{"formula": "ZnSrSO₅", "sg": "C2/c", "xc": "DFT-r2SCAN", "volume [Å³/atom]": 11.0}
{"formula": "MgHgZn2S4", "sg": "R3m", "xc": "LDA+U", "volume [Å³/atom]": 20.6}
{"formula": "Sc₂B₂O₄SeS", "sg": "Cm", "xc": "DFT-PBEsol", "volume [Å³/atom]": 16.2}
{"formula": "Cu₃AsS₂Se₂", "sg": "C2", "xc": "DFT-PBEsol", "volume [Å³/atom]": 19.3}
{"formula": "ZrIn2Ga", "sg": "I4/mmm", "case": "at 0.5 GPa", "xc": "DFT-r2SCAN", "volume [Å³/atom]": 20.5}
{"formula": "AlGaO₂", "sg": "R3̄m", "case": "uniaxially strained by +1.2% along [11̄00]", "xc": "AM05", "volume [Å³/atom]": 10.5}
{"formula": "Sn₂Be₂PAs₃", "sg": "C2", "xc": "N12", "volume [Å³/atom]": 20.9}
{"formula": "Ti2CuAl3", "sg": "R-3m", "xc": "PET-OMat-S (machine-learned potential)", "volume [Å³/atom]": 15.4}
{"formula": "ZnN₂F₂", "sg": "C2/m", "case": "at a pressure of 0.5 GPa", "xc": "r2SCAN+D3(BJ)", "volume [Å³/atom]": 13.4}
{"formula": "CuBaP", "sg": "P6₃/mmc", "xc": "PBEsol+D3(BJ)", "volume [Å³/atom]": 21.7}
{"formula": "Al₃Ga₄N₅As₂", "sg": "Cm", "xc": "DFT-r2SCAN", "volume [Å³/atom]": 13.6}
{"formula": "Ga₄In₂As₃Sb₃", "sg": "P3m1", "xc": "DFT (LDA)", "volume [Å³/atom]": 26.7}
{"formula": "MgCd2Ge3As6", "sg": "C2", "xc": "HSE12s", "volume [Å³/atom]": 25.0}
{"formula": "frankdicksonite (barium fluoride)", "xc": "DFT-PBEsol", "volume [Å³/atom]": 19.3, "measured": "volume 19.86 Å³/atom (diffraction)"}
{"formula": "Al₂GaInN₄", "sg": "C2/m", "case": "at a pressure of 8 GPa", "xc": "DFT-HSE06", "volume [Å³/atom]": 9.3}
{"formula": "AlB₂PAs₂", "sg": "Imm2", "case": "at a pressure of 5 GPa", "xc": "PET-MAD-S 1.6 (machine-learned potential)", "volume [Å³/atom]": 15.0}
{"formula": "CuPdSr₂N", "sg": "P4/mmm", "xc": "DFT-r2SCAN", "volume [Å³/atom]": 20.7}
{"formula": "Cd₅Se₃Te₂", "sg": "C2/m", "xc": "PET-OMAD-S (machine-learned potential)", "volume [Å³/atom]": 24.2}
{"formula": "InZnAgLi", "sg": "F4̄3m", "xc": "DFT-PBEsol", "volume [Å³/atom]": 16.6}
{"formula": "Al₃CuRhPt", "sg": "I4/mmm", "xc": "PET-OMAD-S (machine-learned potential)", "remark": "doubtful: it relaxed to a cell whose proportions differ from the given one's by over 8%", "volume [Å³/atom]": 13.4}
{"formula": "Ag₃Au", "sg": "I4/mmm", "xc": "r2SCAN+D3(BJ)", "volume [Å³/atom]": 16.9}
{"formula": "AuV₄SiC₂", "sg": "P6̄m2", "xc": "DFT-r2SCAN", "volume [Å³/atom]": 11.8}
{"formula": "AuPdCa₂", "sg": "Fm3̄m", "case": "(110) plane strained biaxially by +0.5%", "xc": "DFT-PBEsol", "volume [Å³/atom]": 22.0}
{"formula": "calcium trisulfide", "sg": "Aea2", "case": "(001) plane strained biaxially by -2.25%", "xc": "r2SCAN+D3(BJ)-ATM", "volume [Å³/atom]": 21.5}